First-principles data

In experiments on Li2HfO3 (C2/c), the formation enthalpy is -1774 kJ/mol, or -3.0644 eV/atom (monoclinic, 298 K). At the DFT-HSE06 level, lithium hafnate (C2/c) shows a heat of formation of -2.9 eV per atom.

At the DFT-r2SCAN level, Co₃Ni (P4/mmm) shows a volume per atom of 11 A^3/atom.

At the DFT-HSE06 level, Li₅CuO₃ (Cmme) shows a calculated energy gap of 3.3 eV.

According to r2SCAN+U, FeGe3O8 (Pmmm) has a crystallographic density Dx of 5.85 g cm⁻³, an energy relative to competing phases of 64 meV per atom and a N(EF) of 0.11 per eV per atom.

According to r2SCAN+rVV10, AgNiCl₄ (P2/m) (remark: the magnetic order is undecided) has a net magnetization of 0.0 μ_B/atom.

According to DFT-PBE, K₃LuCl₆ (R-3c) has a volume per atom of 33 A^3/atom.

At the DFT-r2SCAN level, CaFeN₂ (I-42d) shows a max. atomic moment of 2.40 μB, a μ0M of 0.00 T, an absolute value of the spin polarization at EF of 0.0 % and a FM stabilisation energy against the most favourable competing order of -397 meV per magnetic atom.

According to DFT-r2SCAN, Ba₁₃Ir₂Cd₄ (Immm) has a heat of formation of -0.2 eV per atom.

At the DFT-PBE level, Zr₄Ti₃W₅ (Amm2) shows a net magnetization of 0.0 μ_B/atom.

At the an optimally tuned hybrid with spin-orbit coupling level, KBaSb (Pnma) shows a calculated energy gap of 1.7 eV.

At the DFT-HSE06 level, YbMg₄Te₅ (I-4) shows a calculated minimum direct energy gap of 2.51 eV.

At the DFT-r2SCAN level, EuYTiO₅ (P2₁/m) (remark: the magnetic order is undecided) shows a net magnetization of 0.8 μ_B/atom.

At the DFT-r2SCAN level, Ca₃ScAs₃ (R3c) shows a net magnetization of 0.0 μ_B/atom.

At the r2SCANh level, Cd5(BO3)3F (Cm) shows a calculated energy gap of 3.1 eV.

In experiments on MgAl2H8 (P-3m1), the formation enthalpy is -96.6 kJ/mol (single crystal). According to DFT-r2SCAN, magnesium alanate (Cmmm) has a heat of formation of -0.1 eV per atom.

In the lab, Be3N2 (Ia-3) shows a band gap of 3.8 eV (film, ellipsometry). At the DFT-PBE level, beryllium nitride (P6₃/mmc) shows a calculated energy gap of 3.4 eV.

At the DFT-r2SCAN level, rubidium aluminum molybdate (P-3) shows a calculated energy gap of 4.5 eV.

According to DFT-r2SCAN, Ta₂W₄GeB (Pmmm) has a heat of formation of 0.2 eV per atom.

According to DFT-PBE, Ag₂SrZrO₄ (C2/m) has a volume per atom of 17 A^3/atom.

At the DFT-r2SCAN level, CsNbTeO₆ (Imma) shows a volume per atom of 15 A^3/atom.

At the DFT-r2SCAN level, LiYAu₂As₂ (P-3m1) (ISPIN = 1) shows a heat of formation of -0.8 eV per atom.

At the r2SCAN+rVV10 level, KWOF5 (Cm) shows a net magnetization of 0.0 μ_B/atom.

According to DFT-PBE, chromium vanadate (Cmmm) has a crystallographic density Dx of 4.72 g cm⁻³, an energy relative to competing phases of 65 meV per atom, a cohesive energy per atom of 5.80 eV per atom and a N(EF) of 0.34 per eV per atom.

Experiment gives UPS (P4/nmm) a saturation moment per atom of 0.3433 μB (single crystal, 20 K, vibrating-sample magnetometry). Experiment gives UPS (ZrSiS type, P4/nmm) an ordered moment of 1.6 μB (for U). According to DFT-r2SCAN, UPS (Pmma) (remark: the magnetic order is undecided) has a max. atomic moment of 2.35 μB, a μ0M of 0.50 T, an absolute value of the spin polarization at EF of 75 % and a FM stabilisation energy against the most favourable competing order of 2 meV per magnetic atom.